When CV<sub>2</sub> (P-3m1, No. 164) (uniaxial [0001] strain of +2.4%) is calculated with HISS, the calculated band gap is 0.00 eV. When unstrained VC0.5 (alloy, orthorhombic, Pbcn) is measured, the band gap is 0 eV (a metal, no gap). We ran PBEsol on K2NiF4-type Ca<sub>2</sub>GeO<sub>4</sub> and found that its volume is 11.6 Å³/atom. Measurements on Ca2GeO4 (Pnma) find a volume of 14.46 Å³/atom (295 K, diffraction). We ran PBEsol on MoTaNb2W4 (C2/m) and found that its density of states within about 0.2 eV of the Fermi level is 0.468 states/eV per atom. When CeBiO<sub>2</sub>Te (P2<sub>1</sub>/m, No. 11) is calculated with optPBE-vdW, the density of states within about 0.2 eV of the Fermi level is 1.347 states/eV per atom, the spin polarisation near the Fermi level is 88.43 % and the largest spin moment on one atom is 0.833 μB.